We ran DFT (r2SCAN) on the Al 2p photoelectron line of σ-Nb₂Al (reference: aluminium, in space group 225) and found that its binding energy relative to the Fermi level is 71.52 eV, its XPS chemical shift is -1.18 eV, its initial-state contribution to the binding energy shift is -1.51 eV and its screening contribution to ΔEB is 0.33 eV.

When hole transport in CuAu-ordered InGaP₂ is calculated with r2SCAN+SOC, the largest ratio of power factor to scattering time at room temperature is 11 ×10¹⁰ W/(m K² s), the largest ratio of power factor to scattering time at 600 K is 38 ×10¹⁰ W/(m K² s) and the largest ratio of power factor to scattering time at 900 K is 73 ×10¹⁰ W/(m K² s).

We ran DFT (r2SCAN) on BaIn₂(P₂O₇)₂ (space group C2/c) and found that its rms displacement of P along the a axis at 298 K is 0.071 angstrom, its u_rms(P) along b at 298 K is 0.079 angstrom, its root-mean-square displacement of phosphorus along the c axis at 298 K is 0.078 angstrom, its rms displacement of O along the a axis at 298 K is 0.102 angstrom, its u_rms(O) along b at 298 K is 0.102 angstrom and its root-mean-square displacement of oxygen along the c axis at 298 K is 0.108 angstrom.

We ran DFT (r2SCAN) on CaMn₂PN (space group Cmcm) and found that its first-neighbor distance r(Mn–N) is 1.87 angstrom, its first-neighbor distance r(Mn–P) is 2.42 angstrom and its first-neighbor distance r(Ca–N) is 2.58 angstrom.

When electrons in B2CS (space group I-42d) is calculated with HSE06+SOC, the largest ratio of power factor to scattering time at room temperature is 8.1 ×10¹⁰ W/(m K² s), the largest ratio of power factor to scattering time at 600 K is 24 ×10¹⁰ W/(m K² s) and the largest ratio of power factor to scattering time at 900 K is 42 ×10¹⁰ W/(m K² s).

When Ba₂CoF₆ (space group Cmce) is calculated with r2SCAN+U, the root-mean-square displacement of Ba along one axis at 298 K is 0.094 angstrom, the root-mean-square displacement of Co along one axis at 298 K is 0.090 angstrom and the root-mean-square displacement of F along one axis at 298 K is 0.118 angstrom.

We ran DFT (r2SCAN) on TaO(PO₄) (space group Cc) and found that its low-frequency dielectric constant is 54.5.

We ran r2SCAN+rVV10 on AgAlCl₅ (space group C2/c) and found that its mean vibrational wavenumber of the Ag sublattice is 107 cm-1, its mean vibrational wavenumber of the Al sublattice is 355 cm-1 and its mean vibrational wavenumber of the Cl sublattice is 169 cm-1.

When 4H-BaRuO3 (space group P63/mmc) is calculated with DFT (r2SCAN), the net spin moment is 0.00 Bohr magnetons per atom. Measurements on BaRuO3 (3C cubic perovskite, Pm-3m) find a saturation moment per atom of 0.16 μB.

When AgBSe₂ (space group C2/c) is calculated with r2SCAN+rVV10 (remark: has imaginary modes), the most negative vibrational frequency of the lattice is -49 cm-1 and the frequency of the highest phonon mode is 712 cm-1.

When AgSi₂BO₆ (space group C2/c) is calculated with DFT (r2SCAN), the rms displacement of B along the a axis at 298 K is 0.077 angstrom, the u_rms(B) along b at 298 K is 0.078 angstrom, the root-mean-square displacement of boron along the c axis at 298 K is 0.081 angstrom, the rms displacement of O along the a axis at 298 K is 0.099 angstrom, the u_rms(O) along b at 298 K is 0.103 angstrom and the root-mean-square displacement of oxygen along the c axis at 298 K is 0.089 angstrom.

We ran DFT (r2SCAN) on Y₃Co₁₁B₄ (space group P6/mmm) and found that its percent change in lattice parameter a per 1% change in volume is 0.35 and its % change in c per 1% change in cell volume is 0.31.